Simulation summary

formula	space group	theory	average volume per atom [A^3/atom]	experimental value
Ba2La2Ac2Rh11	P-3m1	PBE	21	-
ZrSnGe	P4/nmm, no. 129	r²SCAN+rVV10	21	-
LiIn(IO3)4	P-1, no. 2	HSE06+D3	15	-
SrPt3P	P4/nmm, no. 129	r2SCAN	18	-
RaPd2Ga2	C2/c, no. 15	r2SCAN	24	-
chalcopyrite copper gallium diselenide	I-42d, no. 122	r²SCAN+rVV10	22	volume = 21.76 Å³/atom (293 K, diffraction)
Ca3SiO4I2	P-1, no. 2	r2SCAN	22	-
Cs2Zn5O6	F222	r²SCAN+rVV10	18	-
Th3Co3Sb4	I-43d, no. 220	r²SCAN+rVV10	22	volume = 21.93 Å³/atom (diffraction)
DyFeNiSi2	I-4m2, no. 119	r2SCAN	15	-
LuGeSbO6	P312	r2SCAN	12	-
Co5Ir3P4	P-43m	PBE	13	-
LaMgAlS4	Ama2	r2SCAN	23	-
Na3AsOS3	R3m	r2SCAN	20	-
RaPtCu	P63/mmc, no. 194	r²SCAN+rVV10	25	-
Ba2ZnTeO6	Fm-3m, no. 225	r²SCAN+rVV10	13	-
CoSn17Se35F	Cm, no. 8	LDA	24	-
Ba4Sc2Si2O11	R-3m	r2SCAN	14	-
SrMo2N3	P-6m2, no. 187	r²SCAN+rVV10	11	-
RbSrPd4	F-43m, no. 216	r2SCAN	21	-
BiSBr	Pnma	r²SCAN+rVV10	29	volume = 26.00 Å³/atom (diffraction)
Sr3Pb	Pm-3m, no. 221	PBE	40	-
Dy2CoGa8	P4/mmm, no. 123	r2SCAN	18	-
BiSbCl6	R3, no. 146	HSE06+D3	31	-
LiTm2AsS2	P-3m1, no. 164	r2SCAN	21	-
Pr2Co2B2Cl	I4/mmm, no. 139	r2SCAN	16	-
rhombohedral lead scandium niobate	R3, no. 146	r2SCAN	14	-
WIr2	C2/c, no. 15	r2SCAN	15	-
BiIn11Ge12O42	P-3m1, no. 164	r2SCAN	11	-
IrTaO4	P21212, no. 18	r2SCAN	11	-
K2Pd3Ga	P63/mmc, no. 194	r2SCAN	20	-
hafnium germanate (HfGeO4)	I41/amd, no. 141	r2SCAN	12	HfGeO4 (I41/a): volume = 10.34 Å³/atom (diffraction)